DFT results

r2SCAN gives trigonal Ce<sub>2</sub>O<sub>2</sub>(CN<sub>2</sub>) in P-3m1 a mass density of 5.21 g cm⁻³, an energy relative to the most stable decomposition products of -46 meV per atom and a cohesive energy of 6.68 eV atom⁻¹.

r2SCAN gives cubic cobalt nickel arsenide (CoNiAs) in F-43m a site magnetic moment (max.) of 1.13 μ_B, a magnetisation μ<sub>0M</sub> of 0.00 T, an abs((N_↑ − N_↓)/(N_↑ + N_↓)) at E<sub>F</sub> of 0.0 % and a min(E<sub>non</sub>-FM) − E<sub>FM</sub> of -70 meV per magnetic atom.

r2SCAN gives trigonal rubidium beryllium fluoride (RbBe<sub>2</sub>F<sub>5</sub>) in P321 an E<sub>form</sub> of -3.4 eV atom⁻¹.

HSE06 gives cubic indium niobium telluride (In<sub>3</sub>NbTe<sub>4</sub>) in I-43m a computed bandgap of 1.5 eV.

PBE gives hexagonal barium iridium nitride (Ba<sub>3</sub>IrN<sub>3</sub>) in P6<sub>3</sub>/m a mass density of 6.67 g cm⁻³, a cohesive energy of 4.58 eV atom⁻¹ and a density of states at the Fermi energy of 0.66 per eV per atom.

r²SCAN+rVV10 predicts that monoclinic copper mercury indium iodide (CuHgInI<sub>6</sub>) in C2 has an atomic volume of 45 Å^3/atom.

r2SCAN predicts that tetragonal strontium actinium scandium oxide (SrAc<sub>2</sub>Sc<sub>2</sub>O<sub>7</sub>) in I4mm has a mass density of 7.05 g cm⁻³ and a cohesive energy of 6.69 eV atom⁻¹.

r2SCAN gives Cs2Ga2GeAs4 in Ima2 a mass density of 4.80 g cm⁻³ and a cohesive energy of 2.99 eV atom⁻¹.

HSE06 predicts that monoclinic LaMoBO<sub>6</sub> in P2<sub>1</sub> has a computed bandgap of 5.0 eV.

r2SCAN predicts that Nb2FeCoB2 in Pmc21 has a modulus of elasticity in shear of 163 GPa and a tensile modulus of 404 GPa.

PBE gives tetragonal BiOI in P4/nmm a mass density of 6.93 g cm⁻³, an energy relative to the most stable decomposition products of -28 meV per atom and a cohesive energy of 3.28 eV atom⁻¹. In experiments on BiOI (P4/nmm), the density is 7.92 g/cm³ (tetragonal, 298 K).

r2SCAN gives Sr2CaBr6 in Pnnm an E<sub>form</sub> of -2.4 eV atom⁻¹.

r2SCAN gives trigonal IrTeBr in P-3m1 a mass density of 8.23 g cm⁻³, an energy relative to the most stable decomposition products of 19 meV per atom and a cohesive energy of 3.91 eV atom⁻¹.

r2SCAN gives tetragonal intermetallic TiPd<sub>2</sub> in I4/mmm a magnetic moment per atom of 0.0 μB/atom.

r²SCAN+rVV10 gives tetragonal titanium iron ruthenium germanide (TiFeRu<sub>4</sub>Ge<sub>2</sub>) in I4<sub>1</sub>/amd a site magnetic moment (max.) of 3.26 μ_B, a magnetisation μ<sub>0M</sub> of 0.45 T, an abs((N_↑ − N_↓)/(N_↑ + N_↓)) at E<sub>F</sub> of 74 % and a min(E<sub>non</sub>-FM) − E<sub>FM</sub> of 75 meV per magnetic atom.

r²SCAN+rVV10 gives monoclinic rubidium calcium indium bromide (RbCa<sub>2</sub>InBr<sub>6</sub>) in P2<sub>1</sub>/m an E<sub>form</sub> of -1.9 eV atom⁻¹.

r2SCAN predicts that hexagonal lithium cobalt silicide (Li<sub>2</sub>CoSi<sub>3</sub>) in P6<sub>3</sub>/mmc has an E<sub>form</sub> of -0.3 eV atom⁻¹.

r2SCAN predicts that hexagonal sodium oxide (Na<sub>2</sub>O<sub>2</sub>) in P-62m has a high-frequency dielectric constant ε<sub>∞</sub> (r2SCAN) of 2.36.

PBE+U gives orthorhombic Na<sub>2</sub>CrO<sub>4</sub> in Cmcm a magnetic moment per atom of 0.0 μB/atom.

r2SCAN predicts that tetragonal barium bismuth tantalum oxide (BaBi<sub>2</sub>Ta<sub>2</sub>O<sub>9</sub>) in I4/mmm has a computed E<sub>g</sub>^dir of 2.96 eV.

r²SCAN+rVV10 gives orthorhombic KNi<sub>2</sub>TeO<sub>6</sub> in Ama2 a site magnetic moment (max.) of 1.62 μ_B, a magnetisation μ<sub>0M</sub> of 0.00 T and a min(E<sub>non</sub>-FM) − E<sub>FM</sub> of -3 meV per magnetic atom.

r²SCAN+U+rVV10 gives orthorhombic iron bromide (FeBr<sub>2</sub>) in Pnnm a site magnetic moment (max.) of 3.62 μ_B, a magnetisation μ<sub>0M</sub> of 0.00 T and a min(E<sub>non</sub>-FM) − E<sub>FM</sub> of -35 meV per magnetic atom. Measurements on FeBr2 (CdI2 type, P-3m1) find an ordered moment of 4.4 μB (for Fe, extrapolated to 0 K). Measurements on FeBr2 (P-3m1) find a saturation moment per atom of 1.416 μB (in a saturating field, 4.2 K, magnetization above the metamagnetic transition at 3.15 T).

r2SCAN predicts that orthorhombic intermetallic SrMg<sub>2</sub>Pd in Cmcm has a mass density of 3.97 g cm⁻³, an energy relative to the most stable decomposition products of -17 meV per atom, a cohesive energy of 2.77 eV atom⁻¹ and a density of states at the Fermi energy of 0.60 per eV per atom.

r²SCAN+rVV10 gives trigonal mercury oxide (HgO) in P3<sub>2</sub>21 an E<sub>form</sub> of -0.4 eV atom⁻¹. Measurements on it find a formation enthalpy of -90.5 kJ/mol, or -0.469 eV/atom (yellow, hexagonal).